DFT results

Task: estimate the MACE-MPA-0 (machine-learned potential) result for iridium nickel silicide (Ir3NiSi8) in Pmmm, No. 47 (remark: without LO-TO splitting).
Answer: highest phonon wavenumber at q = 0 (without LO–TO splitting) 363 cm⁻¹

Task: estimate the PBEsol result for BiOBr in Pnma, No. 62 (biaxially strained by +2.25% in the (001) plane) (remark: without LO-TO splitting).
Answer: highest phonon wavenumber at q = 0 (without LO–TO splitting) 480 cm⁻¹

Q: What does PBE give for InGaAl2O6 in R3 (remark: without LO-TO splitting)?
A: The highest phonon wavenumber at q = 0 (without LO–TO splitting) is 665 cm⁻¹.

Q: What does PET-OMat-S (machine-learned potential) give for Sr2FeTeO6 in I4/m, No. 87 (remark: without LO-TO splitting)?
A: The highest phonon wavenumber at q = 0 (without LO–TO splitting) is 694 cm⁻¹.
When Sr2FeTeO6 (C2/m) is measured, the highest zone-centre phonon is 745 cm⁻¹ (powder, Raman).

Q: What does optB88-vdW give for niggliite (PtSn) (ε_[11-20] = -3%, uniaxial) (remark: without LO-TO splitting)?
A: The highest phonon wavenumber at q = 0 (without LO–TO splitting) is 169 cm⁻¹.

Task: estimate the PBEsol result for cubic SrSnO3 in Pm-3m (remark: without LO-TO splitting).
Answer: highest phonon wavenumber at q = 0 (without LO–TO splitting) 691 cm⁻¹

Task: estimate the PET-OMat-S (machine-learned potential) result for bismuth scandium oxide (BiScO3) in R3c, No. 161 (lattice fixed to that of BiFeO3) (remark: without LO-TO splitting).
Answer: highest phonon wavenumber at q = 0 (without LO–TO splitting) 696 cm⁻¹

Q: What does MACE-MPA-0 (machine-learned potential) give for Ge9Si in R3m (remark: without LO-TO splitting)?
A: The highest phonon wavenumber at q = 0 (without LO–TO splitting) is 345 cm⁻¹.

Task: estimate the MACE-MPA-0 (machine-learned potential) result for intermetallic AgSn3 in P-6m2, No. 187 (remark: without LO-TO splitting).
Answer: highest phonon wavenumber at q = 0 (without LO–TO splitting) 108 cm⁻¹

Task: estimate the PET-OMAD-S (machine-learned potential) result for intermetallic BiPb in R-3m, No. 166 (remark: without LO-TO splitting).
Answer: highest phonon wavenumber at q = 0 (without LO–TO splitting) 72 cm⁻¹

Task: estimate the r²SCAN result for anatase HfO2 in I41/amd (remark: without LO-TO splitting).
Answer: highest phonon wavenumber at q = 0 (without LO–TO splitting) 666 cm⁻¹
Experimentally, HfO2 (monoclinic, P21/c) has a highest zone-centre phonon of 774 cm⁻¹ (highest Raman-active mode, Raman spectroscopy).

Task: estimate the PBEsol result for B2 TaMo (remark: without LO-TO splitting).
Answer: highest phonon wavenumber at q = 0 (without LO–TO splitting) 230 cm⁻¹

Q: What does PBEsol give for ZnSiN2 in P3m1, No. 156 (remark: without LO-TO splitting)?
A: The highest phonon wavenumber at q = 0 (without LO–TO splitting) is 999 cm⁻¹.

Q: What does SevenNet-0+D3(BJ) (machine-learned potential) give for BiSbSeTe2 in P21/m, No. 11 (remark: without LO-TO splitting)?
A: The highest phonon wavenumber at q = 0 (without LO–TO splitting) is 169 cm⁻¹.

Task: estimate the PBEsol result for alpha-GaN (biaxially strained by +1.2% in the (11-20) plane) (remark: without LO-TO splitting).
Answer: highest phonon wavenumber at q = 0 (without LO–TO splitting) 659 cm⁻¹
In experiments on unstrained GaN (P63mc), the highest zone-centre phonon is 692 cm⁻¹ (300 K, inelastic x-ray scattering).

Task: estimate the PET-OMAD-S (machine-learned potential) result for zinc-blende WC (remark: without LO-TO splitting).
Answer: highest phonon wavenumber at q = 0 (without LO–TO splitting) 602 cm⁻¹

Task: estimate the optB86b-vdW result for cubic perovskite LaAlO3 (biaxially strained by +1% in the (001) plane) (remark: without LO-TO splitting).
Answer: highest phonon wavenumber at q = 0 (without LO–TO splitting) 692 cm⁻¹

Task: estimate the r²SCAN result for delafossite CuInO2 in R-3m, No. 166 (ε_[0001] = -3%, uniaxial) (remark: without LO-TO splitting).
Answer: highest phonon wavenumber at q = 0 (without LO–TO splitting) 705 cm⁻¹
In experiments on unstrained CuInO2 (3-layer polytype, R-3m), the highest zone-centre phonon is 678 cm⁻¹ (powder, Raman).

Task: estimate the MACE-MPA-0+D3(BJ) (machine-learned potential) result for cadmium tin oxide (CdSnO3) in C2/m, No. 12 (remark: without LO-TO splitting).
Answer: highest phonon wavenumber at q = 0 (without LO–TO splitting) 686 cm⁻¹

Task: estimate the r²SCAN result for V4C3Si in P63/mmc (remark: without LO-TO splitting).
Answer: highest phonon wavenumber at q = 0 (without LO–TO splitting) 720 cm⁻¹

Q: What does LDA give for indium gold oxide (InAuO) in P4/mmm, No. 123 (remark: without LO-TO splitting)?
A: The highest phonon wavenumber at q = 0 (without LO–TO splitting) is 311 cm⁻¹.

Task: estimate the r²SCAN result for Cs2TeCl6 in Fm-3m, No. 225 (lattice fixed to that of Rb2TeCl6) (remark: without LO-TO splitting).
Answer: highest phonon wavenumber at q = 0 (without LO–TO splitting) 290 cm⁻¹
Measurements on unstrained Cs2TeCl6 (Fm-3m) find a highest zone-centre phonon of 286 cm⁻¹ (powder, Raman).

Task: estimate the LDA result for ordered CdTe0.25S0.75 in P-43m, No. 215 (ε_[111] = +1.6%, uniaxial) (remark: without LO-TO splitting).
Answer: highest phonon wavenumber at q = 0 (without LO–TO splitting) 272 cm⁻¹

Task: estimate the MACE-MPA-0 (machine-learned potential) result for ordered TiGa0.25Al0.75 in Pmmm, No. 47 (remark: without LO-TO splitting).
Answer: highest phonon wavenumber at q = 0 (without LO–TO splitting) 310 cm⁻¹